Computed values

Crystal, Symmetry, System, experimental value, Method, Remark, Result
LaInO3, P63/mmc, -1.2% biaxial strain in the (0001) plane, "unstrained LaInO3 (Pnma): volume = 13.97 Å³/atom (295 K, diffraction)", HSE06, -, volume 15.5 Å³/atom
PtMgSrGe2, I-4m2, -, -, PET-MAD-S 1.6 (machine-learned potential), -, elastic constant C44 50.35 GPa; Poisson's ratio (Hill average) 0.262; longitudinal speed of sound in a polycrystal 4.161 km/s; transverse speed of sound in a polycrystal 2.363 km/s; elastic Debye temperature 285.8 K
chalcopyrite InGaP2, I-42d, -, -, r2SCAN, -, lowest optical phonon at the zone centre (negative if imaginary) 82.24 cm⁻¹; mean lattice thermal conductivity at 300 K 40.56 W/(m K); lattice thermal conductivity across the c axis at 300 K 41.96 W/(m K); mean lattice thermal conductivity at 300 K with a single isotope of each element 41.52 W/(m K)
Mo3Ti2Nb, Amm2, -, -, PET-OMAD-S (machine-learned potential), -, bulk modulus 171 GPa
InGa5B2N8, R3m, -, -, PBEsol, -, volume 10.5 Å³/atom
ZrS2Br2, C2/m, "under biaxial strain of +2% in the (001) plane, other dimensions fixed", -, HSE06+D3, without LO-TO splitting, highest zone-center phonon 575 cm-1
RbPBr6, C2/m, -, -, PBEsol, -, mean distance from the Br site to its first shell of neighbours 2.364 Å
SnCuLaS3, P21/m, "under biaxial strain of +2% in the (001) plane, other dimensions fixed", -, PBEsol, -, "energy relative to the unstrained cell 4.780 meV/atom; mean in-plane stress, positive in tension 1.612 GPa"